Simulation summary

PbI2 (Pnnm, no. 58) by r2SCAN+rVV10 => mean atomic volume 43.7 Å³ per atom [measured: PbI2 (R-3m): volume = 41.84 Å³/atom (diffraction)]
ScGaAl2O6 (R-3, no. 148) by r2SCAN meta-GGA => mean atomic volume 9.5 Å³ per atom
Rb2Cu9S6 (C2, no. 5) by r2SCAN meta-GGA => mean atomic volume 17.5 Å³ per atom
Ca2IrBe (P-3m1, no. 164) by r2SCAN meta-GGA => mean atomic volume 22.5 Å³ per atom